First-principles data

compound & space group & system & method & remark & result & experimental value \\
\hline
Li3VTe4 & P-43m & - & HISS & - & computed minimum direct band gap 2.418 eV; hole effective mass m_h* harmonically averaged over directions 1.046 m_e; shear modulus (VRH average) 3.45 GPa; Young's modulus (Voigt–Reuss–Hill average) 9.07 GPa; c11 19.46 GPa; c12 2.47 GPa & - \\
monoclinic HfO2 & P2_1/c, No. 14 & under +3.38% shear between [001] and [010] & evGW@r2SCAN & - & computed minimum direct band gap 6.527 eV & unstrained HfO2 (monoclinic, P21/c): smallest direct gap 5.61 eV (powder, 300 K, diffuse reflectance) \\
B19 MoIr & - & -2% strain applied along the [001] axis & HSE06 & - & softest optical mode frequency at q = 0 (negative if unstable) -63.67 1/cm & - \\
BaZn2P2 & P-3m1, No. 164 & fixed SrZn2P2 cell & PBEsol+SOC & doubtful & m_e* 0.32 m_e & - \\
BaNi2Si2N & I4/mmm, No. 139 & - & r2SCAN & - & cell volume per atom 15.5 A^3/atom & - \\
Sr4CoAu & P4/mmm & - & PBEsol+DMFT & - & largest persistent d-electron local moment in the paramagnet 1.030 μB; maximum equal-time d-shell moment 1.383 μB; quasiparticle mass renormalisation 2.135 & - \\
In4AlAs3Sb2 & Cm & - & r2SCAN & - & average nearest-neighbor distance at the 4-coordinate Al site 2.557 Å & - \\
Mg3PI3 & Pm & - & PBEsol & without LO-TO splitting & ω_max(Γ) 412 1/cm & - \\